DFT-LDA predicts that HfSiC2 (space group Pmm2) has a DOS near EF (about ±0.2 eV) of 0.354 states/eV per atom and an average Fermi velocity of 6.143 10⁵ m/s.
AM05 gives the iridium platinum nickel silicide IrPt₂NiSi₂ (space group R-3m) (at 8 GPa) a DOS near EF (about ±0.2 eV) of 0.660 states/eV per atom.
LDA (VWN) predicts that Si3C (space group R3m) (-3% uniaxial strain along [0001], other dimensions held) has a DOS near EF (about ±0.2 eV) of 0.210 states/eV per atom and an average Fermi velocity of 7.881 10⁵ m/s.
optB88-vdW predicts that the tantalum niobium carbide Ta₅NbC₃ (space group Cm) (-3% biaxial strain in the (100) plane, other dimensions held) has a DOS near EF (about ±0.2 eV) of 0.254 states/eV per atom.
DFT (PBE) predicts that Cu1 H2 K1 O2 (space group Amm2) (at 6 GPa) (remark: doubtful) has a DOS near EF (about ±0.2 eV) of 0.086 states/eV per atom.
rSCAN gives C1 Si1 (space group P3m1) a DOS near EF (about ±0.2 eV) of 0.243 states/eV per atom.
DFT-LDA gives TaWS2Se2 (space group P3m1) a DOS near EF (about ±0.2 eV) of 0.436 states/eV per atom.
GFN1-xTB (tight binding) gives Mo1 Nb1 S3 Se1 (space group P3m1) (-2.4% biaxial strain in the (10-10) plane) a DOS near EF (about ±0.2 eV) of 0.770 states/eV per atom, an E(ε) − E(0) of 8.249 meV per atom and an average in-plane normal stress (+ tensile, − compressive) of -3.491 GPa.
DFT (PBE) predicts that TlNbCGe (space group R3m) has a DOS near EF (about ±0.2 eV) of 0.410 states/eV per atom and an average Fermi velocity of 5.739 10⁵ m/s.
DFT (r2SCAN) predicts that ThCr2Si2-type SrPd2Sb2 (space group I4/mmm) (-0.75% biaxial strain in the (001) plane) has a DOS near EF (about ±0.2 eV) of 0.357 states/eV per atom.
revTPSS predicts that the magnesium lutetium boride Mg₂LuB₆ (space group Cmmm) has a DOS near EF (about ±0.2 eV) of 0.184 states/eV per atom.
r2SCAN+rVV10 gives Pt2SSeTe2 (space group Pm) (+1% biaxial strain in the (001) plane) a DOS near EF (about ±0.2 eV) of 0.268 states/eV per atom, an E(ε) − E(0) of 1.310 meV per atom and an average in-plane normal stress (+ tensile, − compressive) of 0.997 GPa.
DFT (PBE) gives Fe1 Ge3 S1 Se1 Te2 (space group Pm) (remark: not the ground state) a DOS near EF (about ±0.2 eV) of 0.346 states/eV per atom, a spin polarisation of the electronic states near the Fermi level of -91.50 % and a maximum atom-resolved spin moment of 3.155 μ_B.
DFT (PBEsol) predicts that CuBiO2 (space group R-3m) (on the lattice of NaBiO2) (remark: doubtful) has a DOS near EF (about ±0.2 eV) of 0.176 states/eV per atom.
PW91 gives CuZn (space group R-3m) (+2.25% biaxial strain in the (0001) plane) a DOS near EF (about ±0.2 eV) of 0.275 states/eV per atom.
DFT (PBEsol) predicts that the cadmium indium tin oxide CdIn₂SnO₆ (space group P-6m2) has a DOS near EF (about ±0.2 eV) of 0.099 states/eV per atom.
LDA (VWN) predicts that the manganese sulfide Mn₂S₃ (space group R-3c) has a DOS near EF (about ±0.2 eV) of 0.644 states/eV per atom and a maximum atom-resolved spin moment of 1.931 μ_B.
r2SCAN+SOC predicts that Ag₂CuSn intermetallic (space group Pmn2₁) (-1.5% biaxial strain in the (001) plane) has a DOS near EF (about ±0.2 eV) of 0.252 states/eV per atom.
DFT-LDA predicts that L12 MnPt₃ (space group Pm-3m) has a DOS near EF (about ±0.2 eV) of 0.889 states/eV per atom, an average Fermi velocity of 3.626 10⁵ m/s, a spin polarisation of the electronic states near the Fermi level of 32.25 % and a maximum atom-resolved spin moment of 3.599 μ_B. When it is measured, the ordered moment is 3.6 μB (for Mn, 77 K, neutron diffraction with magnetization).
DFT (PBEsol) predicts that the titanium nitride TiN (+1.5% biaxial strain in the (001) plane) has a DOS near EF (about ±0.2 eV) of 0.417 states/eV per atom, an average Fermi velocity of 7.111 10⁵ m/s, an E(ε) − E(0) of 8.410 meV per atom and an average in-plane normal stress (+ tensile, − compressive) of 9.723 GPa.
DFT (r2SCAN) gives the manganese ruthenium arsenide MnRuAs (space group P-62m) (at 6 GPa) a DOS near EF (about ±0.2 eV) of 0.281 states/eV per atom, a spin polarisation of the electronic states near the Fermi level of -56.81 % and a maximum atom-resolved spin moment of 3.819 μ_B.
DFT (r2SCAN) gives costibite CoSbS a DOS near EF (about ±0.2 eV) of 0.073 states/eV per atom.
rev-vdW-DF2 gives Ga2 N1 P1 (space group P3m1) a DOS near EF (about ±0.2 eV) of 0.086 states/eV per atom.
rVV10 gives the strontium tantalum tin oxide Sr₂TaSnO₆ (space group P4/mmm) a DOS near EF (about ±0.2 eV) of 0.138 states/eV per atom.
DFT-LDA predicts that TaTiSi2 (space group Cmmm) (on the lattice of HfTiSi2) (remark: doubtful) has a DOS near EF (about ±0.2 eV) of 0.603 states/eV per atom.
r2SCAN+D3(BJ)+SOC predicts that Ge2 S1 Se3 (space group P3m1) has a DOS near EF (about ±0.2 eV) of 0.135 states/eV per atom.
DFT (PBE) predicts that TaGeSi (space group P3212) has a DOS near EF (about ±0.2 eV) of 0.382 states/eV per atom.
DFT (PBEsol) predicts that the tungsten molybdenum nitride WMoN₂ (space group P6₃/mmc) (-0.75% uniaxial strain along [0001]) has a DOS near EF (about ±0.2 eV) of 0.350 states/eV per atom, an E(ε) − E(0) of 1.277 meV per atom and a uniaxial normal stress (compression negative) of -5.220 GPa.
DFT (r2SCAN) gives SrRuO3 (space group Cmcm) a DOS near EF (about ±0.2 eV) of 0.590 states/eV per atom and an energy difference ΔE with respect to the I4/mcm phase of 87.76 meV per atom.
DFT (PBE) predicts that a sheet of CeTe3 (+2% biaxial strain in its plane) (remark: doubtful) has a DOS near EF (about ±0.2 eV) of 1.596 states/eV per atom and a spin polarisation of the electronic states near the Fermi level of 80.63 %.
DFT (PBEsol) gives C1 Ge1 Si6 (space group P1) (on the lattice of SnSi6C) a DOS near EF (about ±0.2 eV) of 0.103 states/eV per atom.
DFT (PBE) gives CoCu (space group Pmm2) (+0.75% biaxial strain in the (001) plane) a DOS near EF (about ±0.2 eV) of 1.073 states/eV per atom, a spin polarisation of the electronic states near the Fermi level of -68.70 % and a maximum atom-resolved spin moment of 1.583 μ_B.